Calculated properties

W2TiMoO8 (Cm) | MACE-MPA-0 (machine-learned potential) (remark: doubtful: it relaxed to a cell whose proportions differ from the given one's by over 8%) | volume: 13.5 Å³/atom
Y2PCl3 (P4/mmm) | DFT-PBEsol | volume: 26.1 Å³/atom
WMo2 (Fmmm), under biaxial strain of -1% in the (100) plane | EAM (force field) | volume: 15.6 Å³/atom
MnNbSi2 (P21), uniaxial strain ∥ [010]: +1.6% | DFT-PBEsol | volume: 13.7 Å³/atom
CdHgS2 (R3m), -2.4% biaxial strain in the (0001) plane | DFT-PBE | volume: 25.8 Å³/atom
MoSeTe (P63mc), +0.5% biaxial strain in the (0001) plane | PBE+D2 | volume: 23.0 Å³/atom
Ga6PNAs3Sb (Cm), +1% biaxial strain in the (010) plane | MACE-MPA-0 (machine-learned potential) | volume: 22.1 Å³/atom
Al2Se2ClBr (Pmm2), under biaxial strain of -2.4% in the (001) plane | PBEsol+D3(BJ) | volume: 20.6 Å³/atom
CuZnCrF6 (P-31c) | PBE+U | volume: 12.2 Å³/atom
ordered W0.25Mo0.75S2 (P-6m2) | r2SCAN+rVV10 | volume: 18.1 Å³/atom
ordered Ge0.75Sn0.25 (P-3m1) | DFT-PBE | volume: 26.9 Å³/atom
tetragonal spinel LiZnNbO4, uniaxial strain ∥ [001]: -0.8% | PET-OMAD-S (machine-learned potential) | volume: 11.0 Å³/atom [measured: unstrained LiZnNbO4 (P4122): volume = 11.07 Å³/atom (293 K, diffraction)]
HfTi4V2N7 (R3m) | MACE-MPA-0 (machine-learned potential) | volume: 9.7 Å³/atom
Zr8C3N5 (C2/m), C2/m order with 54% unlike pairs | DFT-PBEsol | volume: 12.2 Å³/atom
Zn3SSeTe (Cm), -2.4% uniaxial strain along [010] | revPBE+D3(BJ) | volume: 23.3 Å³/atom
Sn2CSi5 (Cmm2), -3% uniaxial strain along [100] | DFT-PBEsol | volume: 20.0 Å³/atom